Calculated properties

When B27 hafnium monoboride is calculated with r²SCAN (remark: without LO-TO splitting), the highest-frequency Γ mode without LO–TO splitting is 651 cm⁻¹. We ran PBEsol on AsCu3O2Se2 (C2, No. 5) (remark: without LO-TO splitting) and found that its highest-frequency Γ mode without LO–TO splitting is 680 cm⁻¹. When B2 potassium hydride (+2.4% (001) biaxial strain, out-of-plane dimension fixed) is calculated with PBEsol (remark: without LO-TO splitting), the highest-frequency Γ mode without LO–TO splitting is 387 cm⁻¹. When In3Ga4P6As (R3m) (+3% biaxial strain in the (0001) plane) is calculated with MACE-MPA-0+D3(BJ) (machine-learned potential) (remark: without LO-TO splitting), the highest-frequency Γ mode without LO–TO splitting is 355 cm⁻¹. We ran r²SCAN on AlAs4In4Sb (R3m, No. 160) (shear strain of +0.75% between the [1-100] and [11-20] directions) (remark: without LO-TO splitting) and found that its highest-frequency Γ mode without LO–TO splitting is 357 cm⁻¹. We ran PBEsol on VRhGe (F-43m) (remark: without LO-TO splitting) and found that its highest-frequency Γ mode without LO–TO splitting is 260 cm⁻¹. When Hg2SeTe (P3m1, No. 156) is calculated with PET-MAD-S 1.6 (machine-learned potential) (remark: without LO-TO splitting), the highest-frequency Γ mode without LO–TO splitting is 171 cm⁻¹. When BaSnO3 (Cmcm) is calculated with r²SCAN (remark: without LO-TO splitting), the highest-frequency Γ mode without LO–TO splitting is 651 cm⁻¹. In the lab, BaSnO3 (cubic perovskite, Pm-3m) shows a highest zone-centre phonon of 723 cm⁻¹ (single crystal, LO3 mode, flux-grown, far-IR spectroscopy). We ran r²SCAN on GeLa2Li2Mg2Si3 (C2, No. 5) (remark: without LO-TO splitting) and found that its highest-frequency Γ mode without LO–TO splitting is 398 cm⁻¹. We ran PBEsol on cobalt phosphosulfide (Pmn21, No. 31) (remark: without LO-TO splitting) and found that its highest-frequency Γ mode without LO–TO splitting is 464 cm⁻¹. When Mo2Si4TaTi (Pmm2, No. 25) is calculated with PBEsol (remark: without LO-TO splitting), the highest-frequency Γ mode without LO–TO splitting is 421 cm⁻¹. We ran GFN1-xTB (tight binding) on NaCl-type gallium nitride (remark: without LO-TO splitting) and found that its highest-frequency Γ mode without LO–TO splitting is 106 cm⁻¹. Experimentally, GaN (F-43m) has a highest zone-centre phonon of 552 cm⁻¹. We ran r²SCAN on Pb3S2Se (I4/mmm, No. 139) (at 4 gigapascals) (remark: without LO-TO splitting) and found that its highest-frequency Γ mode without LO–TO splitting is 202 cm⁻¹. When YScCuAg (F-43m) is calculated with PBEsol (remark: without LO-TO splitting), the highest-frequency Γ mode without LO–TO splitting is 190 cm⁻¹. When Ba2IrCu (Amm2) is calculated with MACE-MPA-0 (machine-learned potential) (remark: without LO-TO splitting), the highest-frequency Γ mode without LO–TO splitting is 202 cm⁻¹. When Ba2O6TaZr (Fm-3m, No. 225) is calculated with PET-OMAD-S (machine-learned potential) (remark: without LO-TO splitting), the highest-frequency Γ mode without LO–TO splitting is 758 cm⁻¹. We ran r²SCAN on EuLaPt2Zn2 (P-3m1, No. 164) (remark: without LO-TO splitting) and found that its highest-frequency Γ mode without LO–TO splitting is 192 cm⁻¹. We ran r²SCAN on Mg5S4Te (I-4m2, No. 119) ((001) biaxial strain, ε = +1.5%) (remark: without LO-TO splitting) and found that its highest-frequency Γ mode without LO–TO splitting is 379 cm⁻¹. We ran HSE06 on GaBP2 (P3m1) (-1.5% biaxial strain in the (0001) plane) (remark: without LO-TO splitting) and found that its highest-frequency Γ mode without LO–TO splitting is 765 cm⁻¹. When Hf2LiN3 (P-3m1, No. 164) is calculated with PET-OMat-S (machine-learned potential) (remark: without LO-TO splitting), the highest-frequency Γ mode without LO–TO splitting is 645 cm⁻¹. When Li3Tl (Fm-3m, No. 225) (+1% (111) biaxial strain, out-of-plane dimension fixed) is calculated with HISS (remark: without LO-TO splitting), the highest-frequency Γ mode without LO–TO splitting is 344 cm⁻¹. When PSrZn (C2/m, No. 12) (using the CaZnP cell parameters) is calculated with PET-OMat-S (machine-learned potential) (remark: without LO-TO splitting), the highest-frequency Γ mode without LO–TO splitting is 292 cm⁻¹. We ran PET-MAD-S 1.6 (machine-learned potential) on In2SnBi2 (C2/m) (remark: doubtful: it relaxed to a cell whose proportions differ from the given one's by over 8%; without LO-TO splitting) and found that its highest-frequency Γ mode without LO–TO splitting is 140 cm⁻¹. We ran PBEsol on FePt2Ni (P4/mmm) (remark: without LO-TO splitting) and found that its highest-frequency Γ mode without LO–TO splitting is 235 cm⁻¹.